| crystal | symmetry | system | theory | result | experimental value |
|---|---|---|---|---|---|
| MnOF2 | C2/c | - | r2SCAN+U | average volume per atom 11.1 Å^3/atom | - |
| Cu5Mn4O8 | C2/m | - | r²SCAN | mass density 5.07 g cm⁻³; atomization energy per atom 4.58 eV atom⁻¹; N(EF) 0.277 per eV per atom | - |
| NaCrPO4 | I-4 | - | r2SCAN+U+rVV10 | mass density 3.03 g cm⁻³; energy relative to competing phases 144 meV atom⁻¹ | - |
| BaSr4O5 | I4/mmm | - | HSE06 | calculated minimum direct band gap 3.65 eV | - |
| RbMnGa2O5 | Ama2 | double counting: following, kelvin: 600 | PBEsol+DMFT at 600 K | DMFT magnetic-ion character of the band-edge states (lesser of the two edge values, 0 if there is no gap or a broad band defines it) 17 %; mean persistent Mn moment (DMFT) 4.0 Bohr magnetons | - |
| NaAuO2 | C2/m | - | r²SCAN | r2SCAN high-frequency relative permittivity 4.45 | - |
| ReMn6Ir6 | I4mm | - | r²SCAN | mass density 15.39 g cm⁻³; energy relative to competing phases 34 meV atom⁻¹; atomization energy per atom 5.77 eV atom⁻¹; N(EF) 0.47 per eV per atom | - |
| PbAuF3 | I4/mmm | - | HSE06 | total magnetic moment per atom 0.00 μ_B/atom | - |
| ThMnCoSb2 | I4/mmm | - | r²SCAN | maximum atomic magnetic moment μ_max 4.05 Bohr magnetons; μ0M 0.00 T; modulus of the electron spin polarization P(EF) 0.0 %; energetic preference for ferromagnetism over the lowest-lying alternative ordering -133 meV per magnetic atom | - |
| KRhO2 | R-3m | - | PBE | mass density 5.57 g cm⁻³; energy relative to competing phases -12 meV atom⁻¹; atomization energy per atom 4.26 eV atom⁻¹ | - |
| LiMnPdGe | F-43m | - | r²SCAN | total magnetic moment per atom 1.03 μ_B/atom | - |
| O3-NaTiO2 | R-3m | - | r2SCAN+rVV10 | formation energy from the elements -2.75 eV atom⁻¹ | - |
| Fe3CoP4 | Pmc21 | - | r²SCAN | maximum atomic magnetic moment μ_max 1.03 Bohr magnetons; μ0M 0.00 T; modulus of the electron spin polarization P(EF) 0.0 % | - |
| Ti2NiRuSb2 | I-42d | - | PBE | mass density 7.48 g cm⁻³; energy relative to competing phases -89 meV atom⁻¹; atomization energy per atom 5.18 eV atom⁻¹ | - |
| CaPd2Sb | Fm-3m | - | PBE | total magnetic moment per atom 0.00 μ_B/atom | - |
| Zr(BH4)4 | P-43m | - | r2SCAN+rVV10 | average volume per atom 9.1 Å^3/atom | volume 9.48 Å³/atom (100 K, diffraction) |
| KLi4Eu2Sb4 | Immm | - | r²SCAN | average volume per atom 26.1 Å^3/atom | - |
| Ca2BeP2 | Ibam | - | r²SCAN | r2SCAN high-frequency relative permittivity 8.13 | - |
| YGe2 | Cmcm | - | r²SCAN | average volume per atom 21.5 Å^3/atom | - |
| Tl2PbSiTe4 | I-42m | - | r2SCAN+rVV10 | calculated VBM–CBM gap 0.83 eV | - |
| LiClO4 | Cmcm | - | rev-vdW-DF2 | total magnetic moment per atom 0.00 μ_B/atom | - |
| PdF4 | Fdd2 | - | r²SCAN | average volume per atom 12.5 Å^3/atom | volume 12.57 Å³/atom (diffraction) |
| K2FeF5 | C2/m | - | PBE | maximum atomic magnetic moment μ_max 3.84 Bohr magnetons; μ0M 0.00 T; energetic preference for ferromagnetism over the lowest-lying alternative ordering -66 meV per magnetic atom | K2FeF5 (Pna21): ordered moment 3 μB (for Fe, neutron diffraction) |
| Ac3SbS3 | R3c | - | r2SCAN+rVV10 | average volume per atom 28.7 Å^3/atom | - |